Tl₂PdPt₃S₆ (space group P-3m1, No. 164)
functional: r²SCAN
ΔEf: -0.51 eV atom⁻¹

Gd2Pd2O7 (space group Fd-3m)
functional: r²SCAN
ΔEf: -2.08 eV atom⁻¹

MgPd₂Zn₂ (space group P4/mbm, No. 127)
functional: r²SCAN
ΔEf: -0.52 eV atom⁻¹

Ni₃Pt₂Cu (space group C2/m, No. 12)
functional: r²SCAN
ΔEf: -0.08 eV atom⁻¹

RbMgInP₂ (space group C2/m, No. 12)
functional: r2SCAN+rVV10
ΔEf: -0.61 eV atom⁻¹

Mg₃Au₄Ga₂ (space group C2/m, No. 12)
functional: r²SCAN
ΔEf: -0.45 eV atom⁻¹

silver telluride (Ag₂Te) (space group P2₁2₁2₁, No. 19)
functional: r²SCAN
ΔEf: -0.10 eV atom⁻¹
measured: Ag2Te (P21/c): formation enthalpy = -37.3 kJ/mol, or -0.129 eV per atom

La₂Fe₃Al₉ (space group C2/c, No. 15)
functional: r²SCAN
ΔEf: -0.29 eV atom⁻¹

CuAsSe2 (space group Cm)
functional: r2SCAN+rVV10
ΔEf: -0.05 eV atom⁻¹
measured: CuAsSe2 (phase not stated): formation enthalpy = -73.8 kJ/mol (298 K, EMF)

CsBiIn₂I₆ (space group R3, No. 146)
functional: r2SCAN+rVV10
ΔEf: -0.71 eV atom⁻¹

PrCrO₄Cl (space group C2/m, No. 12)
functional: r²SCAN
ΔEf: -2.52 eV atom⁻¹

C₁₁H₁₂CuMoN₂O₉P₂ (space group P-1, No. 2)
functional: r2SCAN+rVV10
ΔEf: -0.73 eV atom⁻¹

Mg13In16 (space group I-43m)
functional: r²SCAN
ΔEf: -0.07 eV atom⁻¹

WCr2Si6 (space group C222)
functional: r²SCAN
ΔEf: -0.23 eV atom⁻¹

KAmSiSe4 (space group P21)
functional: r2SCAN+rVV10
ΔEf: -1.29 eV atom⁻¹

CeCrTiO₆ (space group P4₂nm, No. 102)
functional: r2SCAN+U
ΔEf: -2.87 eV atom⁻¹